Simulation summary

LDA predicts that SnGeSb4Te2S6 [Cm] has a mean atomic volume of 24.5 Å^3/atom.
SevenNet-l3i5 (machine-learned potential) gives CuO [P4_2/mmc] a mean atomic volume of 11.1 Å^3/atom. In experiments on CuO (C2/c), the volume is 10.11 Å³/atom (diffraction).
r²SCAN predicts that Al2NP [Pmc2_1] has a mean atomic volume of 14.7 Å^3/atom.
optB88-vdW gives Mo2S3Se [P21/m] a mean atomic volume of 19.3 Å^3/atom.
PET-OMat-S (machine-learned potential) gives B2 GdAg [Pm-3m] a mean atomic volume of 25.0 Å^3/atom. In the lab, it shows a volume of 24.11 Å³/atom (diffraction).
PBE predicts that InW [Pm-3m] has a mean atomic volume of 18.3 Å^3/atom.
PET-OMat-S+D3(BJ) (machine-learned potential) predicts that Sr4SeS3 [Pm-3m] has a mean atomic volume of 27.7 Å^3/atom.
PBE predicts that InAl4P3As2 [R3m] has a mean atomic volume of 23.0 Å^3/atom.
PET-OMat-S (machine-learned potential) gives Ni3RuSi8 [Pm-3m] a mean atomic volume of 13.8 Å^3/atom.
r²SCAN gives Li2SrGeS4 [I-42m] a mean atomic volume of 21.1 Å^3/atom. Experiment gives Li2SrGeS4 (I-42m) a volume of 20.73 Å³/atom (293 K, diffraction).
PBEsol predicts that Ni12Al2BiSb [Fmm2] has a mean atomic volume of 11.9 Å^3/atom.
PBE predicts that NbWMo [Fmm2] has a mean atomic volume of 16.6 Å^3/atom.